First-principles data

Crystal & Space group & Case & Functional & Remark & Result & measured \\
\hline
Ta$_{3}$Co$_{2}$ & I4/mmm & - & DFT (PBEsol) & - & bulk modulus 223 GPa & - \\
Cu5Al4 & I4/mmm & -3% uniaxial strain along [100] & hybrid DFT (HSE06) & - & calculated band gap 0.00 eV & - \\
Ni2Al3 & I4/mmm & +2.4% uniaxial strain along [100] & DFT (r2SCAN) & - & V/N 12.5 Å3/atom & - \\
Ti$_{2}$ReIr$_{2}$CoAl$_{2}$ & P$\bar{4}$m2 & - & MACE-MPA-0 (machine-learned potential) & - & bulk modulus 244 GPa & - \\
NiCu$_{2}$Sn$_{4}$ & C2/m & - & DFT (r2SCAN) & - & unit-cell parameter a 12.36 Å; b-axis length 4.144 Å; c-axis lattice parameter 5.363 Å; mass per unit volume 8.277 g/cc; mean distance to the closest neighbouring atom 2.585 Å; β (conventional cell) 105.3 degrees & - \\
Cd$_{6}$Be$_{2}$Se$_{5}$Te$_{3}$ & P3m1 & - & DFT (r2SCAN) & - & formation energy per atom -0.61 eV atom⁻¹ & - \\
bismuthinite (bismuth sulfide) & - & -1% uniaxial deformation along [001] & rev-vdW-DF2 & - & m$_{e}$* 0.52 m_e & Bi2S3 (Pnma): electron mass = 0.76 m_e (polycrystal, 3.4e+19 carriers per cm³, 295 K) \\
Ti3Pt2NiSi3 & P3m1 & - & DFT (r2SCAN) & - & directionally averaged hole effective mass (harmonic mean) 2.054 m_e; shear modulus (VRH average) 82.37 GPa; polycrystalline Young's modulus (Hill) 213.6 GPa; elastic stiffness constant C$_{11}$ 291.6 GPa; elastic stiffness constant C$_{12}$ 121.6 GPa & - \\
BaRu$_{2}$Ge$_{2}$ & Fddd & - & DFT (PBEsol) & - & calculated band gap 0.00 eV & - \\
Ru$_{4}$FeAl$_{3}$ & P4/mmm & - & DFT (PBEsol) & - & magnetic moment 0.00 Bohr magnetons per atom & - \\
NaAg$_{2}$TlSe$_{2}$ & P$\bar{3}$m1 & - & DFT (PBEsol) & - & elastic stiffness constant C$_{44}$ 14.49 GPa; polycrystalline Poisson's ratio ν (Hill average) 0.324; speed of sound (longitudinal, polycrystalline) 2.851 km/s; isotropic aggregate V$_{S}$ 1.455 km/s; θ$_{D}$ from the mean sound velocity 169.7 K & - \\
phosphine & Ama2 & - & HSE06+D3(BJ) & - & V/N 13.6 Å3/atom & - \\
vanadium disulfide & Pa$\bar{3}$ & tetrahedral spin order & hybrid DFT (HSE06) & - & magnetic moment 0.00 Bohr magnetons per atom & - \\
TiCo$_{2}$Si$_{6}$ & P$\bar{3}$m1 & - & hybrid DFT (HSE06) & - & calculated band gap 0.00 eV & - \\
D022 NbPd$_{3}$ & I4/mmm & biaxially strained by +3% in the (110) plane & DFT (r2SCAN) & - & strain perpendicular to the (110) plane -2.062 % & - \\
Cs$_{2}$Rb$_{2}$Mg$_{4}$Sb$_{3}$As & I4mm & with the lattice vectors of Cs$_{2}$K$_{2}$Mg$_{4}$Sb$_{3}$As & MVS & - & m$_{e}$* 0.34 m_e & - \\
Ga$_{2}$AlAsSe$_{3}$ & Cm & - & DFT (PBEsol) & - & V/N 24.1 Å3/atom & - \\
BaPbMnO$_{4}$ & I4mm & - & DFT (r2SCAN) & - & directionally averaged hole effective mass (harmonic mean) 0.796 m_e & - \\
Mg$_{2}$Cd$_{3}$SeTe$_{4}$ & I4mm & - & SevenNet-0 (machine-learned potential) & without LO-TO splitting & highest-frequency Γ mode without LO–TO splitting 180 cm^-1 & - \\
Ge3AsO4F3 & R3 & at 4 GPa & DFT (r2SCAN) & - & volume change -15.65 % & - \\
Cu$_{2}$CdSiS$_{4}$ & Pmn2$_{1}$ & biaxially strained by -0.75% in the (010) plane & DFT (PBEsol) & - & V/N 18.6 Å3/atom & unstrained Cu2CdSiS4 (Pmn21): volume = 19.24 Å³/atom (diffraction) \\
nitrogen & R$\bar{3}$c & under 1 GPa & rev-vdW-DF2 & doubtful: the pseudopotential, basis or grid may have caused an error & V/N 17.4 Å3/atom & - \\
Hf$_{3}$Mn$_{2}$Pd & P4/mmm & biaxially strained by -2% in the (110) plane & SCAN+rVV10 & - & calculated band gap 0.00 eV & - \\
RaSr$_{2}$Pb$_{6}$As$_{6}$ & P$\bar{3}$1m & - & PET-MAD-S 1.6 (machine-learned potential) & - & V/N 32.1 Å3/atom & - \\